DFT results

Crystal  Symmetry  Functional  Highest magnetic moment on any atom [μ_B]  Magnetization [T]  Magnitude of the spin polarisation of the Fermi-level density of states [%]  E(lowest non-FM order) − E(FM) [meV per magnetic atom]  experimental value
L11 CoPt  -  r²SCAN  2.09  0.98  63  110  CoPt (L1_0, P4/mmm): saturation magnetisation 1.01 T; CoPt (P4/mmm): ordered moment 1.7 μB (powder, for Co, neutron diffraction)
Ta$_{4}$FeSi (tantalum iron silicide)  P4/mcc  r²SCAN  1.58  0.00  0.0  -18  -
CeCoGe$_{2}$ (cerium cobalt germanide)  Cmcm  r²SCAN  0.84  0.00  0.0  -16  -